crystal; space group; system; observed; method; remark; result
Si2TaTi(100) slab; Immm, no. 71; 7.1-Å-thick slab; -; PW91; doubtful: it includes the strain energy of another functional's geometry; surface energy 1.94 J/m²
ordered Hg0.5Zn0.5Te; P6_3mc, no. 186; neutral Zn-on-Hg antisite, vs. pure elements, 32 atoms/cell; -; optB88-vdW; doubtful: it includes the strain energy of another functional's geometry; formation energy -1.06 eV
Co2NiSi6; I4/mmm; (100) surface, 7.6 Å film; -; PBE; -; surface energy 1.59 J/m²
ordered Cs2Sn0.5Ge0.5Cl6; R-3m, no. 166; -; -; PBEsol; doubtful; hole mass (harmonic mean over directions) 2.170 m_e
Hf3ZrO8; Immm; -; -; SevenNet-0 (machine-learned potential); -; lowest optical phonon at the zone centre (negative if imaginary) 74.25 cm⁻¹
zinc-blende CdTe(110) slab; -; 11.4-Å-thick slab; CdTe (cubic, F-43m): electron affinity 4.28 eV; HSE06; -; electron affinity 3.50 eV
SrAg2O2; I41/amd; -; -; PBE; -; computed band gap 1.53 eV
PbSiGe3C5; R3m; -; -; PET-OMat-S (machine-learned potential); -; energy of mixing from PbSi4C5 and PbGe4C5 in the R3m structure 11.65 meV/atom
ordered PtS0.6Se1.4; P3m1, no. 156; Br substituting for Se (site 5 of 7), 14.3% Br substitution; -; LDA; -; density of states within about 0.4 eV of the Fermi level 0.336 states/eV per atom
HfZr; R-3m; (10-10) surface, 5.4 Å film; -; PET-OMAD-S (machine-learned potential); -; surface energy 1.63 J/m²
C3Nb2Ta(001) slab; I4/mmm, no. 139; 13.5-Å-thick slab; -; PW91; -; work function 3.73 eV
GaSe; -; nanosheet; -; BLYP; -; electron affinity 3.79 eV
Ge6Si5Ta; P-4m2, no. 115; neutral Si-on-Ge antisite (site 1 of 3), 24-site supercell; -; LDA; -; density of states within about 0.4 eV of the Fermi level 0.335 states/eV per atom
alpha-Cl3Mo; -; neutral Mo self-interstitial, 32-site supercell; -; HSE06@PBE; -; "computed gap between filled and empty levels 0.930 eV; net spin moment of the cell 0.000 μB; largest spin moment on one atom 1.526 μB"
ordered Ba0.5Sr0.5TiO3; R3m, no. 160; neutral Ba self-interstitial, vs. pure elements, 30 atoms/cell; -; RPBE; doubtful: it includes the strain energy of another functional's geometry; formation energy 7.17 eV
AlAsINa(110) slab; Fmmm, no. 69; 5.9-Å-thick slab; -; HSE06@PBE; -; ionization energy 4.88 eV
gamma-F2Sn(001) slab; -; 6.1-Å-thick slab; -; PBE; -; ionization energy 5.32 eV
AlN6Sc5(100) slab; C2/m, no. 12; 13.4-Å-thick slab; -; PBE; -; electron affinity 3.21 eV
BiSb3Te6; Cm; sheet, 1 layer; -; r2SCAN; -; electron affinity 4.11 eV
hexagonal close-packed Ni; -; -; "a = 2.495, c = 4.048 Å (hcp, 298 K); Ni (Fm-3m): density 8.85 g/cm³ (99.5% pure)"; PBEsol; -; "lattice constant a 2.444 Å; lattice constant c 4.019 Å; density 9.374 g/cm³; mean distance to the nearest neighbour 2.444 Å; shortest distance between two atoms 2.444 Å"
ordered Mg0.25Zn0.75O; Amm2, no. 38; -; Mg0.25Zn0.75O (alloy, wurtzite, P63mc): band gap 3.8 eV (film, 300 K, optical absorption); PW91; -; computed band gap 1.42 eV
In2AlP3; I-4m2; (100) surface, 4.1 Å film; -; LDA; doubtful: it includes the strain energy of another functional's geometry; surface energy 0.73 J/m²
AsGa3O12P2; C2, no. 5; -; -; SevenNet-0+D3(BJ) (machine-learned potential); -; volume 13.3 Å³ per atom
ordered In0.5Ga0.5Se0.5Te0.5; R3m, no. 160; nanosheet, 1 layer thick; -; LDA; -; cleavage energy 0.18 J/m²
CaCsH3; R-3m, no. 166; Na substituting for Ca, -1% biaxial strain in the (111) plane (indexed on the ordered cell), 1 in 7; -; AM05; doubtful: it includes the strain energy of another functional's geometry; substitution energy 3.50 eV
CNNb2(10-10) slab; R-3m, no. 166; 5.4-Å-thick slab; -; SevenNet-0 (machine-learned potential); -; surface energy 2.13 J/m²
NTiZr(100) slab; Pmn2_1, no. 31; 4.8-Å-thick slab; -; PET-MAD-S 1.6 (machine-learned potential); -; surface energy 2.54 J/m²
BaMg2Si3Zn2; P-4m2, no. 115; neutral vacancy on the Si sublattice (5-fold site), 32-site supercell; -; r2SCAN; -; density of states within about 0.4 eV of the Fermi level 0.180 states/eV per atom
ReSTe(001) slab; F-43m, no. 216; 15.1-Å-thick slab; -; LDA; -; work function 4.85 eV
ordered Sc0.6Ga0.2Al0.2N; Cm, no. 8; neutral vacancy on the N sublattice (next to 1 Al and 5 Sc), 30-site supercell; -; r2SCAN; -; "mean outward shift of the defect site's first shell of neighbours 0.067 Å; largest shift of a host atom 0.100 Å"
MgZnO2; Cm; (010) surface, 6.5 Å film; Mg0.5Zn0.5O (alloy): band gap 4.5 eV (film, metastable solid solution); LDA; -; computed band gap 2.01 eV
CHfNZr; R3m, no. 160; -; -; PBE; -; "lattice constant a 3.271 Å; lattice constant c 16.06 Å"